Computed values

When Au at the Zn position in MgZnTe2 (space group P-4m2) (1 in every 8 substituted) is calculated with DFT-PBEsol, the lattice constant a is 4.425 Å, the lattice constant c is 6.270 Å, the mean distance from the doped site to its 4 nearest neighbours is 2.714 Å and the change in volume per atom is 0.289 %. When Mg substituting for In (site 2 of 3) in InAlPAs (space group Pm) (1 in 6) is calculated with DFT-r2SCAN, the lattice constant a is 7.086 Å, the lattice constant b is 4.027 Å, the lattice constant c is 10.08 Å, the mean distance from the doped site to its 4 nearest neighbours is 2.521 Å and the change in volume per atom is -0.786 %. When In at the Si position (10-fold site) in TiTaGe2Si2 (space group C2) (25% In doping) is calculated with DFT-r2SCAN, the lattice constant a is 5.024 Å, the lattice constant b is 8.631 Å, the lattice constant c is 5.075 Å, the mean distance from the doped site to its 10 nearest neighbours is 2.853 Å and the change in volume per atom is 5.590 %. When TaN (P-6m2) is measured, a = 2.933, c = 2.864 Å (WC type, formed under pressure). When TaN (phase not stated) is measured, the density is 13.8 g/cm³ (given as specific gravity). When θ-tantalum nitride is calculated with DFT-PBE, the lattice constant a is 2.950 Å, the lattice constant c is 2.898 Å, the density is 14.82 g/cm³, the mean distance to the nearest neighbour is 2.236 Å and the mean distance from Ta to its 6 nearest neighbours is 2.236 Å. We ran DFT (LDA) on Hf5Zr2N7 (space group Immm) and found that its lattice constant a is 3.167 Å, its lattice constant b is 4.483 Å and its lattice constant c is 22.22 Å. When As at the Te position (next to 3 Mo) in WMoTe4 (space group P-6m2) (1 in every 16 substituted) is calculated with rev-vdW-DF2, the lattice constant a is 3.531 Å, the lattice constant c is 13.81 Å, the mean distance from the doped site to its 3 nearest neighbours is 2.550 Å and the change in volume per atom is -2.081 %. When Cd at the Al position in yttrium orthoaluminate (YAlO3) (space group R-3c) (1 in every 8 substituted) is calculated with DFT-PBE, the lattice constant a is 5.419 Å, the lattice constant c is 12.85 Å, the mean distance from the doped site to its 6 nearest neighbours is 2.178 Å and the change in volume per atom is 5.134 %. We ran DFT-PBE on Mn at the Nb position in TaNb2P3 (space group P-6m2) (1 in every 8 substituted) and found that its lattice constant a is 3.319 Å, its lattice constant c is 9.922 Å, its mean distance from the doped site to its 6 nearest neighbours is 2.486 Å and its change in volume per atom is -1.486 %. We ran DFT (LDA) on Ge at the As position (next to 3 Al and 1 Ga) in CuPt-ordered GaAlAs2 (1 in every 14 substituted) and found that its lattice constant a is 3.975 Å, its lattice constant c is 19.60 Å, its mean distance from the doped site to its 4 nearest neighbours is 2.410 Å and its change in volume per atom is 0.228 %. When TiMoPt2Ni2 (space group Cm) is calculated with DFT-PBEsol, the lattice constant a is 8.853 Å, the lattice constant b is 2.733 Å, the lattice constant c is 7.327 Å, the density is 13.40 g/cm³, the mean distance to the nearest neighbour is 2.621 Å and the β of the conventional cell is 114.4 °. We ran PBE+D3(BJ) on TaWS2Se2 (space group P-6m2) and found that its lattice constant a is 3.290 Å, its lattice constant c is 12.35 Å, its density is 8.421 g/cm³, its mean distance to the nearest neighbour is 2.500 Å and its mean distance from Ta to its 6 nearest neighbours is 2.464 Å. When As substituting for Se (next to 2 Pt and 1 Sn) in SnPtS2Se2 (space group Pm) (1 in 8) is calculated with PBE+D3(BJ), the lattice constant a is 5.143 Å, the lattice constant b is 3.756 Å, the lattice constant c is 6.446 Å, the mean distance from the doped site to its 3 nearest neighbours is 2.567 Å and the change in volume per atom is -2.752 %. When Cl at the O position (site 5 of 5) in HfWO5 (space group Pm) (1 in every 20 substituted) is calculated with DFT-r2SCAN, the lattice constant a is 3.845 Å, the lattice constant b is 3.771 Å, the lattice constant c is 6.878 Å and the mean distance from the doped site to its nearest neighbour is 2.541 Å. We ran DFT-PBEsol on Al at the Si position (site 4 of 5) in Ti4GeSi7 (space group C2) (4.76% Al doping) and found that its lattice constant a is 4.799 Å, its lattice constant b is 8.240 Å, its lattice constant c is 8.554 Å, its mean distance from the doped site to its 10 nearest neighbours is 2.692 Å and its change in volume per atom is 0.797 %. We ran DFT-r2SCAN on PbSbS2Br (space group C2/m) and found that its lattice constant a is 13.96 Å, its lattice constant b is 4.036 Å, its lattice constant c is 10.32 Å, its density is 5.407 g/cm³, its mean distance to the nearest neighbour is 2.720 Å and its β of the conventional cell is 91.91 °. We ran DFT-PBE on Ni at the Mn position in CaMnAsBi (space group I-4m2) (1 in every 10, with +3% equibiaxial strain parallel to (001) in the ordered crystal's frame) and found that its lattice constant a is 4.465 Å, its lattice constant c is 20.17 Å, its mean distance from the doped site to its 4 nearest neighbours is 2.518 Å and its change in volume per atom is -0.616 %. When Ag at the Cu position in TiCuAl4 (space group I-4m2) (1 in every 4 substituted) is calculated with DFT-PBE, the lattice constant a is 3.946 Å, the lattice constant c is 23.82 Å, the mean distance from the doped site to its 12 nearest neighbours is 2.827 Å and the change in volume per atom is 1.867 %. We ran DFT-PBEsol on Pb3SeTe2 (space group I4/mmm) and found that its lattice constant a is 4.488 Å, its lattice constant c is 18.94 Å, its density is 8.319 g/cm³, its mean distance to the nearest neighbour is 3.106 Å and its mean distance from Se to its 6 nearest neighbours is 3.128 Å. We ran DFT-PBE on S at the Cl position in CaCdPCl (space group Pmm2) (12.5% S doping) and found that its lattice constant a is 4.369 Å, its lattice constant b is 5.223 Å, its lattice constant c is 4.227 Å, its mean distance from the doped site to its 2 nearest neighbours is 2.651 Å and its change in volume per atom is -0.672 %. Experiment gives Sb2Te3 (R-3m) a = 4.25, c = 30.4 Å (tetradymite type, hexagonal axes). We ran r²SCAN+D3(BJ) on rhombohedral antimony telluride (space group R-3m) and found that its lattice constant a is 4.280 Å and its lattice constant c is 30.92 Å. When Na2AgSn (space group P6_3/mmc) is calculated with DFT-PBE, the lattice constant a is 4.868 Å, the lattice constant c is 10.41 Å, the density is 4.237 g/cm³, the mean distance to the nearest neighbour is 3.054 Å and the shortest distance between two atoms is 2.810 Å. When TaS2 (phase not stated) is measured, the density is 6.86 g/cm³. We ran PBE+D3(BJ) on tantalum disulfide (TaS2) (space group R-3m) and found that its lattice constant a is 3.329 Å, its lattice constant c is 17.85 Å, its density is 7.129 g/cm³, its mean distance to the nearest neighbour is 2.466 Å and its mean spacing of the layers is 5.949 Å. When Re at the Mo position (next to 5 S and 1 Se) in WMo3S5Se3 (space group Pm) (1 in every 6 substituted) is calculated with r²SCAN+D3(BJ), the lattice constant a is 5.573 Å, the lattice constant b is 3.226 Å, the lattice constant c is 12.62 Å, the mean distance from the doped site to its 6 nearest neighbours is 2.408 Å and the change in volume per atom is -0.075 %. When Sb at the Si position in cristobalite silica (space group P4_12_12) (12.5% Sb doping) is calculated with DFT-r2SCAN, the lattice constant a is 5.028 Å, the lattice constant c is 7.322 Å, the mean distance from the doped site to its 4 nearest neighbours is 1.964 Å and the change in volume per atom is 6.917 %. We ran DFT-PBEsol on Ga3AlO6 (space group Cm) and found that its lattice constant a is 12.18 Å, its lattice constant b is 3.020 Å, its lattice constant c is 5.760 Å, its density is 5.356 g/cm³, its mean distance to the nearest neighbour is 1.834 Å and its mean distance from Al to its 4 nearest neighbours is 1.789 Å. When W2MoS3Se3 (space group Cm) is calculated with PBE+D3(BJ), the lattice constant a is 12.59 Å, the lattice constant b is 3.221 Å, the lattice constant c is 9.701 Å, the density is 7.898 g/cm³, the mean distance to the nearest neighbour is 2.444 Å and the β of the conventional cell is 121.6 °. When Tl3Pb (space group P6_3/mmc) is calculated with DFT (LDA), the lattice constant a is 6.741 Å, the lattice constant c is 5.582 Å, the density is 12.40 g/cm³, the mean distance to the nearest neighbour is 3.359 Å and the shortest distance between two atoms is 3.356 Å. We ran DFT-PBEsol on Cd4MnS5 (space group Cm) and found that its lattice constant a is 7.065 Å, its lattice constant b is 4.079 Å and its lattice constant c is 16.74 Å. When SiGe (space group P-3m1) is calculated with DFT-r2SCAN, the lattice constant a is 3.908 Å and the lattice constant c is 12.92 Å. When HZO (HfZrO4) (space group P-42_1m) is calculated with DFT-PBEsol, the lattice constant a is 4.840 Å and the lattice constant c is 6.450 Å. When TiNb4AlC2 (space group P-6m2) is calculated with DFT-PBEsol, the lattice constant a is 3.073 Å and the lattice constant c is 14.22 Å. Measurements on SrCuP (P63/mmc) find a = 4.146, c = 8.376 Å (X-ray diffraction). When SrCuP (space group P6_3/mmc) is calculated with DFT-PBEsol, the lattice constant a is 4.058 Å and the lattice constant c is 8.431 Å.